DFT results

- CsRe2O6 (space group Fd-3m): TPSS (remark: doubtful: it includes the strain energy of another functional's geometry) formation enthalpy -1.59 eV atom⁻¹
- ScInO3 (space group R-3c): HSE06 calculated VBM–CBM gap 3.53 eV
- Pb5SSe2Te2 (space group R3m): PET-OMat-S (machine-learned potential) volume per atom 31.5 Å³ per atom
- B2 W0.5Mo0.5 (space group Pm-3m): PBEsol formation enthalpy -0.01 eV atom⁻¹
- Mo4STe7 (space group Pm): rev-vdW-DF2 calculated lowest direct bandgap 0.738 eV
- ordered HgSe0.5Te0.5 (space group R3m), under uniaxial strain of +2% in the [0001] direction: Stillinger-Weber (force field) volume per atom 31.1 Å³ per atom
- ordered InP0.5As0.5 (space group P-4m2), +2% equibiaxial strain in (100), other strain components zero: LDA (remark: without LO-TO splitting) highest phonon wavenumber at q = 0 (without LO–TO splitting) 287 cm^-1
- Mn3AlC (space group Pm-3m): PET-OMat-S (machine-learned potential) (remark: without LO-TO splitting) highest phonon wavenumber at q = 0 (without LO–TO splitting) 726 cm^-1
- ordered Sn0.25Ge0.75O2 (space group Pmmm), (001) plane strained biaxially by +3%: PET-MAD-S 1.6 (machine-learned potential) E_strained − E_unstrained 33.94 meV atom⁻¹, mean biaxial stress (tension positive) 16.83 GPa
- Li2PbHfSe4 (space group Pmm2), at 2 GPa: PBEsol (remark: doubtful: the gap is so narrow that the bands may be inverted) m_e* 0.41 m₀
- Na2Au (space group I4/mcm): MACE-MPA-0 (machine-learned potential) lowest ω_opt(Γ) (< 0 if imaginary) 54.56 cm^-1
- Mn6GaSnC2 (space group P4/mmm): WC calculated VBM–CBM gap 0.00 eV
- cubic TiS2 (space group Fd-3m), -0.75% biaxial strain in the (001) plane: PBEsol mass per unit volume 3.373 g/cm3, mean nearest-neighbor separation 2.402 Å, shortest center-to-vertex distance in the Ti coordination polyhedron 2.402 Å, longest Ti–neighbour distance in the first coordination sphere 2.410 Å, perpendicular strain ε_⊥ along the (001) normal 0.706 %; vs experiment: unstrained TiS2 (P-3m1): density 3.22 g/cm³ (approximate)
- ordered Ta0.4Nb0.6N (space group P-6m2), (0001) plane strained biaxially by -1.5%: PET-OMat-S (machine-learned potential) volume per atom 10.8 Å³ per atom
- Ca2NiWO6 (space group Fm-3m): MACE-MPA-0 (machine-learned potential) compression modulus 161 GPa
- calcium carbonate (space group Pnma), under uniaxial strain of +1% in the [001] direction: PBE volume per atom 12.9 Å³ per atom; vs experiment: unstrained CaCO3 (Pnma): volume 12.52 Å³/atom (diffraction)